First-principles data

DFT-PBEsol run on vanadium dioxide (VO2) in Pnma, +3.6% shear deformation between [100] and [001] finished: mean nearest-neighbour distance = 1.790 Å, minimum first-shell distance around V = 1.749 Å, maximum first-shell bond length around vanadium = 1.940 Å
PBE+D3(BJ) run on SnPt2S6 in P-3m1, -1% biaxial strain in the (0001) plane finished: cell volume per atom = 19 Å³/atom
r²SCAN+rVV10 run on NiPtCuAl in F-43m finished: density of states N(E) averaged over approximately EF ± 0.2 eV = 0.487 states/eV per atom, average vF = 6.598 10⁵ m/s
DFT-PBE run on ZnHfP2 in R3m, at a pressure of 2 GPa finished: a-axis lattice constant = 4.022 Å, c = 19.12 Å, mass density = 5.687 g/cm^3, mean nearest-neighbour distance = 2.418 Å, minimum first-shell distance around Hf = 2.424 Å, maximum first-shell bond length around hafnium = 2.522 Å
DFT-PBE run on PdO2 in P42/mnm, at 2 GPa finished: a-axis lattice constant = 4.569 Å, c = 3.199 Å, mass density = 6.885 g/cm^3, mean nearest-neighbour distance = 1.993 Å, minimum first-shell distance around O = 1.993 Å, maximum first-shell bond length around oxygen = 2.022 Å; vs experimental value: PdO2 (rutile, P42/mnm) at ambient pressure: a = 4.483, c = 3.101 Å, density = 7.44 g/cm³ (powder, pycnometric)
RPBE run on ScBa2NbO6 in Amm2, on the lattice of ScPb2NbO6 finished: orientationally averaged effective hole mass (harmonic average) = 1.792 m0
HSE06@PBE run on molybdenum ditelluride (MoTe2), sheet finished: theoretical smallest valence-to-conduction band gap at the same k-point = 1.578 eV
DFT-PBE run on Ba2CaOsO6 in Fm-3m finished: magnetic moment = 0.2 Bohr magnetons per atom
DFT-PBEsol run on Ga3AlN3P in Cm finished: a-axis lattice constant = 12.32 Å, cell length b = 3.331 Å, c = 5.747 Å, mass density = 4.881 g/cm^3, mean nearest-neighbour distance = 1.995 Å, β (conventional cell) = 116.9 °
r²SCAN+rVV10 run on ZrWC in P42/mcm (remark: doubtful: it includes the strain energy of another functional's geometry) finished: formation energy from the elements = 0.1 eV atom⁻¹
GLLB-SC run on cesium magnesium bromide (CsMgBr3) in P63/mmc, lattice parameters set to CsCdBr3 values finished: theoretical VBM–CBM gap = 7.4 eV
PBE+U run on RbCrTe2O8 in P321 finished: theoretical lowest unoccupied minus highest occupied band energy on the Brillouin-zone sampling grid (can exceed the band gap, 0 if smaller than 0.1 eV) = 2.09 eV
DFT-PBEsol run on layered perovskite strontium pyroniobate in Cmc21, biaxial ε∥ = -1.5%, (100) plane finished: elastic strain energy = 3.621 meV atom⁻¹, average in-plane stress (tensile positive) = -2.588 GPa
DFT-r2SCAN run on CdZnTe2 in P-4m2, -2.4% biaxial strain in the (110) plane (remark: without LO-TO splitting) finished: top zone-centre optical mode = 172 cm⁻¹
PET-OMAD-S (machine-learned potential) run on Ge3Si7 in R3m, biaxial ε∥ = +1%, (0001) plane finished: cell volume per atom = 21 Å³/atom
BLYP run on Co2PtCu in Cm finished: theoretical VBM–CBM gap = 0.0 eV
rigid-ion Morse (force field) run on Ba2SrTi3O9 in Amm2, -0.75% axial strain in the [100] direction (remark: doubtful) finished: cell volume per atom = 13 Å³/atom
DFT-PBE run on Ni3Cu3Sn2 in Pmm2, ε_biax = +1% in the (001) plane, all other strains zero (remark: doubtful) finished: average in-plane stress (tensile positive) = 3.027 GPa
DFT-PBE run on HfGe2VO8 in C222 (remark: doubtful) finished: density of states N(E) averaged over approximately EF ± 0.4 eV = 0.281 states/eV per atom, DOS spin polarization near EF = 98.99 %
DFT (LDA) run on CaLa2HfO6 in P21/c finished: electron band mass = 1.74 m0
PET-OMat-S (machine-learned potential) run on FeCo3 in P4/mmm, +1% biaxial strain in the (100) plane finished: elastic strain energy = 2.299 meV atom⁻¹, average in-plane stress (tensile positive) = 3.288 GPa
PET-MAD-S 1.6 (machine-learned potential) run on Mg4STe3 in P-4m2 finished: formation energy from the elements = -1.2 eV atom⁻¹
MACE-MPA-0+D3(BJ) (machine-learned potential) run on Ga2PAs in P3m1 (remark: without LO-TO splitting) finished: top zone-centre optical mode = 339 cm⁻¹
DFT-PBEsol run on InAl2As2P in P3m1 finished: formation energy from the elements = -0.4 eV atom⁻¹
rev-vdW-DF2 run on BiMnS3 in C2/m, +1.5% biaxial strain in the (010) plane finished: magnetic moment = 0.0 Bohr magnetons per atom
SevenNet-l3i5 (machine-learned potential) run on titanium orthosilicate (TiSiO4) in P2, +3% strain along [001], no Poisson relaxation (remark: without LO-TO splitting) finished: top zone-centre optical mode = 1069 cm⁻¹
DFT-PBE run on boron phosphide (BP) in P63/mmc (remark: doubtful: it includes the strain energy of another functional's geometry) finished: energy relative to wurtzite = 1183 meV atom⁻¹
MS2 run on lanthanum hexaboride (LaB6) in Pm-3m finished: density of states N(E) averaged over approximately EF ± 0.2 eV = 0.131 states/eV per atom
DFT-PBE run on ZnCuO2 in P4/mmm, lattice parameters set to ZnCdO2 values finished: total density of states (TDOS) at EF = 0.456 states/eV per atom, average vF = 3.976 10⁵ m/s, largest local spin magnetic moment μ_spin = 0.000 μB
DFT-PBE run on gamma-tungsten(VI) oxide, +2% axial strain in the [100] direction finished: maximum first-shell bond length around oxygen = 1.921 Å, average lateral strain = -0.693 %
DFT-r2SCAN run on HfSiO4 in Cmmm, at 6 GPa finished: cell volume per atom = 10 Å³/atom; vs experimental value: HfSiO4 (I41/amd) at ambient pressure: volume = 10.73 Å³/atom (diffraction)
AM05+U run on magnetite (Fe3O4) in Fd-3m finished: magnetic moment = 0.6 Bohr magnetons per atom; vs experimental value: saturation moment per atom = 0.586 μB (inverse spinel, low temperature)